PET-OMAD-S (machine-learned potential) gives CdSiN2 (No. 156) a lowest optical-branch frequency at the BZ center (negative for an imaginary mode) of 118.7 cm⁻¹.

PET-OMat-S+D3(BJ) (machine-learned potential) predicts that ordered YSc0.5Al0.5N2 (No. 160) (R3m configuration, 10% heteroatomic pairs) has an atomic volume of 12.0 Å³/atom.

LAK gives Cr2Ga (I4/mmm) an atomic volume of 12.7 Å³/atom.

PBE predicts that In3GaPAs3 (Pm) has an atomic volume of 27.3 Å³/atom.

optB88-vdW predicts that HfTi2N3 (No. 164) (+0.8% (11-20) biaxial strain) has a N(E) within ~0.2 eV of E_F of 0.360 states/eV per atom.

SevenNet-l3i5 (machine-learned potential) gives rock-salt copper monoxide a polycrystalline longitudinal sound velocity of 5.628 km/s, a transverse elastic wave velocity in the polycrystal of 2.279 km/s and a Θ_D (elastic) of 362.6 K. As measured, CuO (C2/c) has a Debye temperature of 390 K (calorimetric, low-temperature heat capacity).

PET-OMat-S+D3(BJ) (machine-learned potential) predicts that In5BN6 (No. 157) (remark: without LO-TO splitting) has a highest phonon wavenumber at q = 0 (without LO–TO splitting) of 786 cm⁻¹.

HSE06@PBE gives Zn2SnGeN4 (Pc) (+1.5% uniaxial strain along [001], other dimensions held) a calculated E_g^dir of 1.832 eV.

WC predicts that PbMgSSe (No. 25) has a calculated energy band gap of 0.15 eV.

LDA predicts that ScGe2SbTe5 (No. 156) (-1.2% (0001) biaxial strain) has an E_strained − E_unstrained of 2.461 meV per atom and an average in-plane stress (σ_xx + σ_yy)/2 (tensile > 0) of -1.160 GPa.

PET-OMAD-S (machine-learned potential) gives NiAuSn8 (No. 21) (uniaxially strained by +4.5% along [001]) an atomic volume of 23.9 Å³/atom.

MACE-MPA-0 (machine-learned potential) predicts that BiIn2GaO6 (R3) has a second-order elastic constant C44 of 49.08 GPa, a Poisson's ratio (Hill) of 0.326, a polycrystalline longitudinal sound velocity of 5.093 km/s, a transverse elastic wave velocity in the polycrystal of 2.587 km/s and a Θ_D (elastic) of 366.7 K.

MACE-MPA-0 (machine-learned potential) predicts that IrPd2NiSi4 (No. 6) has a formation energy from the elements of -0.56 eV per atom.

LDA gives Pb3SnTe4 (No. 123) a formation energy from the elements of -0.34 eV per atom.

PBE predicts that ordered Mg0.5Zn0.5Te (No. 115) has an atomic volume of 32.0 Å³/atom.

r2SCAN gives RuCuAl4 (No. 123) a mass density of 4.586 g/cm³, a ⟨d_NN⟩ of 2.520 Å, a unit-cell parameter a of 4.273 Å, a lattice constant c of 5.404 Å and a ⟨d⟩ from the Ru site to its 10 NNs of 2.553 Å.

PBE+rVV10L gives In2GeSiO7 (Cm) a CBM effective mass of 0.29 m0.

MACE-MPA-0 (machine-learned potential) predicts that NbMo2CrN4 (No. 187) (remark: without LO-TO splitting) has a highest phonon wavenumber at q = 0 (without LO–TO splitting) of 583 cm⁻¹.

PBEsol predicts that PdMn (P4/mmm) (on the lattice of NiMn) has a N(E) within ~0.2 eV of E_F of 0.601 states/eV per atom, a spin polarization near the Fermi level of -50.77 % and a maximum local spin moment of 3.879 μB. In experiments on unstrained PdMn (CuAuI type, P4/mmm), the ordered moment is 4.4 μB (for Mn, 298 K, neutron diffraction).

PBEsol predicts that CoAl (P63/mmc) (spins alternating (0001) planes) has a mass density of 5.945 g/cm³ and a ⟨d_NN⟩ of 2.469 Å. Experimentally, CoAl (B2, Pm-3m) has a density of 6.14 g/cm³ (from lattice parameters).

PBE predicts that Zr3Ga2 (P4/mbm) (on the lattice of Nb3Ga2) has a N(E) within ~0.2 eV of E_F of 0.937 states/eV per atom.

HSE06@PBE gives a two-dimensional crystal of BiSbS3 (in-plane strain: +0.8%, biaxial) a calculated E_g^dir of 1.685 eV.

rev-vdW-DF2 gives BAs (boron monoarsenide) (No. 194) (-1.5% (0001) biaxial strain) (remark: without LO-TO splitting) a highest phonon wavenumber at q = 0 (without LO–TO splitting) of 861 cm⁻¹. Measurements on unstrained BAs (zinc blende, F-43m) find a highest zone-centre phonon of 698 cm⁻¹ (single crystal, 294 K, Raman spectroscopy).

r2SCAN predicts that ordered Ba0.5Ca0.5Hf0.5Zr0.5O3 (No. 47) (in the BaPbHfZrO6 lattice) (remark: doubtful) has a harmonic mean of the directional hole effective masses of 1.261 m0.

PBEsol gives Mg2CuZnO4 (No. 38) a magnetic moment per atom of 0.12 Bohr magnetons per atom.

PBEsol predicts that ZrTi2N3 (No. 10) has a N(E) within ~0.4 eV of E_F of 0.403 states/eV per atom.

PBE gives NaTaO3 (sodium metatantalate) (No. 148) (remark: doubtful) a harmonic mean of the directional hole effective masses of 2.385 m0.

MACE-MPA-0 (machine-learned potential) gives Co2NiSn2S2 (No. 12) (uniaxially strained by +1% along [001]) an E_strained − E_unstrained of 0.650 meV per atom and a uniaxial stress (tension positive) of 1.310 GPa.

r2SCAN predicts that ordered Sn1.5Ge0.5SiN4 (No. 6) (+1.5% (100) biaxial strain) has an atomic volume of 13.7 Å³/atom.

SevenNet-0 (machine-learned potential) gives Ba2HfRuO6 (No. 123) (-0.8% (001) biaxial strain) (remark: not the ground state) an atomic volume of 14.1 Å³/atom.

PBE predicts that SrC2 (I4/mmm) (on the lattice of CaC2) has a static ε_r of 8.6.

MACE-MPA-0+D3(BJ) (machine-learned potential) gives SnGeO4 (Pmn21) (+1% uniaxial strain along [100]) an atomic volume of 11.0 Å³/atom.